{"compound": "Na5AuAs2", "space_group": "R-3m", "method": "PBEsol", "theoretical density [g/cm^3]": 4.137, "average distance from each atom to its closest neighbor [Å]": 2.826, "cell parameter a [Å]": 5.027, "lattice constant c [Å]": 25.40, "d_avg (Na site to first-shell neighbours) [Å]": 3.273}
{"compound": "Pd2Pt6Ga", "space_group": "Imm2", "method": "r2SCAN", "atomic volume [Å³ per atom]": 15.0}
{"compound": "Ti3Ru5", "space_group": "P4/mmm", "method": "vdW-DF-cx", "DOS within ~0.2 eV of EF [states/eV per atom]": 0.878}
{"compound": "Hf3Ga3Al2", "space_group": "Pmmm", "system": "on the lattice of Ti3Ga3Al2", "method": "r2SCAN", "computed electronic band gap [eV]": 0.00}
{"compound": "ZnPb4Se2Te3", "space_group": "C2/m", "system": "with the lattice vectors of ZnHg4Se2Te3", "method": "PBEsol", "DOS within ~0.2 eV of EF [states/eV per atom]": 0.092}
{"compound": "KGaGeO4", "space_group": "I-4", "method": "r2SCAN", "electron band mass [m0]": 0.52}
{"compound": "Al4BAs4Sb", "space_group": "R3m", "system": "with the lattice vectors of Ga4BAs4Sb", "method": "r2SCAN", "average distance from each atom to its closest neighbor [Å]": 2.396, "average of the 4 shortest interatomic distances from the Al site [Å]": 2.459}
{"compound": "Fe3Co4Pd", "space_group": "Pm", "method": "PET-OMat-S (machine-learned potential)", "lowest Γ-point phonon frequency excluding acoustic modes (imaginary reported as negative) [cm-1]": 80.31}
{"compound": "TiSb", "space_group": "P213", "method": "HSE06", "isotropic Poisson ratio (VRH)": 0.284, "longitudinal sound velocity vl (polycrystalline) [km/s]": 5.199, "transverse wave speed cT in a polycrystalline solid [km/s]": 2.853, "Debye temperature ΘD from the average sound velocity [K]": 353.5}
{"compound": "EuLiP", "space_group": "P63/mmc", "method": "r2SCAN", "atomic volume [Å³ per atom]": 20.4}
{"compound": "CrFePt2", "space_group": "Pmma", "method": "PBEsol", "remark": "doubtful", "theoretical density [g/cm^3]": 15.73, "average distance from each atom to its closest neighbor [Å]": 2.611}
{"compound": "SnPtSe4", "space_group": "C2/m", "method": "r2SCAN+rVV10", "computed smallest direct gap [eV]": 1.296}
{"compound": "Ca2LuPt7P3", "space_group": "I-4m2", "method": "SevenNet-l3i5 (machine-learned potential)", "elastic constant C44 [GPa]": 32.23, "isotropic Poisson ratio (VRH)": 0.396, "longitudinal sound velocity vl (polycrystalline) [km/s]": 3.886, "transverse wave speed cT in a polycrystalline solid [km/s]": 1.610, "Debye temperature ΘD from the average sound velocity [K]": 208.1}
{"compound": "LiZnFeO3", "space_group": "C2", "method": "r2SCAN", "ΔEf [eV atom⁻¹]": -1.79}
{"compound": "β-ZnMoO4", "method": "HSE06", "computed smallest direct gap [eV]": 3.737, "median of the optical transition energies [eV]": 7.957, "measured": "band gap 3.22 eV (wolframite)"}
{"compound": "Mn2Ga3", "space_group": "P-3m1", "system": "FM spin arrangement", "method": "BEEF-vdW", "total magnetic moment per atom [Bohr magnetons per atom]": 0.70}
{"compound": "ZnSiO3", "space_group": "R32", "system": "ε_biax = -1% in the (0001) plane", "method": "PBEsol", "static εr": 15.9}
{"compound": "Ba2Bi2O5", "space_group": "P21/c", "method": "r2SCAN", "electron band mass [m0]": 0.59}
{"compound": "Au2AgZn", "space_group": "P4/mmm", "method": "GAM", "ΔEf [eV atom⁻¹]": -0.12}
{"compound": "ZnV2O6", "space_group": "Amm2", "method": "MACE-MPA-0+D3(BJ) (machine-learned potential)", "atomic volume [Å³ per atom]": 15.5, "measured": "ZnV2O6 (C2): volume 11.07 Å³/atom (diffraction)"}
{"compound": "pyrochlore Y2V2O7", "system": "+2.25% (111) biaxial strain, out-of-plane dimension fixed", "method": "HSE06", "total magnetic moment per atom [Bohr magnetons per atom]": 0.18}
{"compound": "Pd9AgBi2", "space_group": "P4/mmm", "system": "under 4 GPa", "method": "r2SCAN-L", "DOS within ~0.4 eV of EF [states/eV per atom]": 0.620}
{"compound": "C26H18N4Ni", "space_group": "Cmc21", "method": "revPBE0", "remark": "doubtful: the k-mesh, or the interpolation on it, may be too coarse", "computed smallest direct gap [eV]": 2.805}
{"compound": "GeC2O4", "space_group": "C2/c", "method": "r2SCAN+rVV10", "remark": "doubtful", "mh* (harmonic average over directions) [m0]": 1.755}
{"compound": "LiYbAg2Sb2", "space_group": "P-3m1", "system": "ε_biax = -3% in the (0001) plane", "method": "r2SCAN", "mean in-plane stress (negative in compression) [GPa]": -3.737}
{"compound": "Ag7Ni2", "space_group": "I4/mmm", "system": "initial space group: Immm", "method": "r2SCAN", "DOS within ~0.2 eV of EF [states/eV per atom]": 0.458, "maximum site-projected spin moment [μB]": 0.585, "energy relative to the I4/mmm phase [meV per atom]": -71.77}
{"compound": "rock-salt ScSe", "space_group": "Fm-3m", "system": "-3% biaxial strain in the (111) plane", "method": "TASK", "DOS within ~0.2 eV of EF [states/eV per atom]": 0.546, "average vF [10⁵ m/s]": 6.855}
{"compound": "HfZr5N5", "space_group": "C2/m", "method": "PET-OMAD-S (machine-learned potential)", "ΔEf [eV atom⁻¹]": -1.85}
{"compound": "Sr2SBr2", "space_group": "R-3m", "method": "rev-vdW-DF2", "lowest Γ-point phonon frequency excluding acoustic modes (imaginary reported as negative) [cm-1]": 56.78}
{"compound": "ScTiHf2Pd12", "space_group": "I4/mmm", "system": "uniaxial [100] strain of -1%", "method": "SOGGA", "atomic volume [Å³ per atom]": 14.9}
{"compound": "NpAsTe", "space_group": "P4/nmm", "system": "uniaxial [001] strain of +1%", "method": "BEEF-vdW", "total magnetic moment per atom [Bohr magnetons per atom]": 1.21}
{"compound": "Ag4Au5Zn", "space_group": "P2/m", "system": "uniaxial [100] strain of -0.5%", "method": "r2SCAN", "maximum distance from Ag to its first-shell neighbors [Å]": 3.088}